A (110)-oriented surface of Sc3WO7 [No. 20] was studied in r2SCAN meta-GGA (remark: may be polar), where its surface energy equals 1.0 J/m².
The (310) surface of PtVO4 [I41md] was studied in r2SCAN+U+rVV10, where its surface energy equals 1.4 J/m².
Within HSE06 hybrid DFT, In2Ga4O9 [No. 165] is found to have a complexity factor of the electrons in HSE06 of 1, an electron mass in HSE06, in the lightest direction of 0.24 mₑ, an electron mass in HSE06, in the heaviest direction of 0.24 mₑ, a least vertical distance from the electrons' band to the next, near its edge, in HSE06 of 1.43 eV, an assured complexity factor of the electrons in HSE06 of 1 and an assured density-of-states mass of the electrons in HSE06 of 0.24 mₑ.
Within r2SCAN+rVV10, Ta2MoSeS5 [Cm] is found to have a bulk modulus of 53 GPa.
AlGeTe3 [No. 162] was studied in HSE06 with spin-orbit coupling where it matters, averaged at 300 K, over all directions, where its mean hole mass in HSE06 equals 0.31 mₑ.
Within r2SCAN meta-GGA, MnSn2 [No. 140] is found to have a magnetic moment of 0.0 μB per atom.
Within r2SCAN meta-GGA, the (10-13) surface of ScHf2N3 [P-3m1] is found to have a surface energy of 2.0 J/m².
SrPdZr7O16 [No. 1] was studied in r2SCAN0, where its formation energy equals -3.5 eV per atom.
Within r2SCAN meta-GGA, AgGaGe2Se6 [No. 9] is found to have a magnetic moment of 0.0 μB per atom.
Within r2SCAN meta-GGA, Ti2CO [No. 141] is found to have a shear modulus of 169 GPa and a Young's modulus of 409 GPa.
Within r2SCAN+rVV10, As2Se3 [No. 12] is found to have a volume of 24 Å³ per atom. In the lab, it shows a volume of 23.13 Å³/atom (diffraction).
A (110)-oriented surface of Ga4As3N [No. 215] was studied in r2SCAN+rVV10, where its surface energy equals 0.7 J/m².
The Vac_N^{0} defect in Sc3Zr2N4 [No. 12] was studied in r2SCAN meta-GGA, where its change of the net moment by a vacancy equals 0.00 μB.
CuGaTeS [No. 9] was studied in r2SCANh, where its computed band gap equals 1.6 eV.
CuGeAsTe [No. 31] (elements: metals) was studied in r2SCAN+rVV10, where its energy of the cheapest swap of two unlike atoms equals 0.68 eV.
Within r2SCAN meta-GGA, a (11-23)-oriented surface of Mg9Ge5 [No. 176] (remark: on (11−23), C next to Mg, H to Ge and Mg) is found to have a barrier to splitting adsorbed CH4 in r2SCAN of 1.34 eV, a barrier to splitting gaseous CH4 in r2SCAN of 1.252 eV and a transition-state energy for splitting CH4 in r2SCAN of 1.25 eV.
Cr2V3O12 [No. 60] was studied in r2SCAN meta-GGA, where its formation energy equals -2.2 eV per atom.
Within an estimate of Ce³⁺'s light (r2SCAN+U ΔSCF and a learned potential's force constants, scaled to measurement), Lu2Sn2O7 [No. 227] is found to have an estimated energy of Ce³⁺'s 5d-4f emission of 2.89 eV.
Pa15SbN16 [No. 229] was studied in r2SCAN meta-GGA, where its magnetic moment equals 0.0 μB per atom.
Within HSE06 hybrid DFT, Na2ZnPtO4 [No. 13] is found to have a computed band gap of 3.7 eV.
LaCoB [No. 129] was studied in r2SCAN+rVV10, where its volume equals 18 Å³ per atom.
Within r2SCAN meta-GGA, Ba3Dy2O6 [No. 139] is found to have a depth of the self-trapped hole's level of 1.38 eV and a hole self-trapping energy of 0.448 eV.
Within r2SCAN meta-GGA, Fe7Co24Ge [No. 221] is found to have a bulk modulus of 203 GPa.
Within r2SCAN meta-GGA, Hf4CoGe [No. 124] is found to have a surface energy of the lowest termination of the easiest face of 1.79 J/m².
Ag2S3 [Fdd2] was studied in r2SCAN meta-GGA, where its bulk modulus equals 25 GPa.
Within r2SCAN meta-GGA, ordered W0.125Mo0.875 [No. 229] is found to have a shear modulus of 132 GPa and a Young's modulus of 342 GPa.
Ta7Nb8C16Po [No. 2] was studied in r2SCAN meta-GGA, where its volume equals 11 Å³ per atom.
marcasite-type RuTe2 [Pnnm] (no spin) was studied in r2SCAN meta-GGA, where its density equals 8.53 g/cm³ and its cohesive energy equals 4.01 eV/atom. When RuTe2 (pyrite, Pa-3) is measured, the density is 9.066 g/cm³.
Within HSE06, as a correction to r2SCAN+rVV10, the (100) surface of NaGaO2 [Pna21] is found to have an ionisation energy by HSE06 of 7.19 eV and an electron affinity by HSE06 at the most stable face of 2.50 eV.
Within r2SCAN+U+rVV10, Cr2Ta2O11 [No. 166] is found to have a bulk modulus of 49 GPa.
Within r2SCAN+rVV10, Ti2In2N [No. 166] is found to have a magnetic moment of 0.0 μB per atom.
double perovskite Ca3WO6 was studied in G₀W₀@r2SCAN, where its computed band gap by G0W0 equals 5.31 eV. Measurements on it find a band gap of 3.6 eV (powder, diffuse reflectance).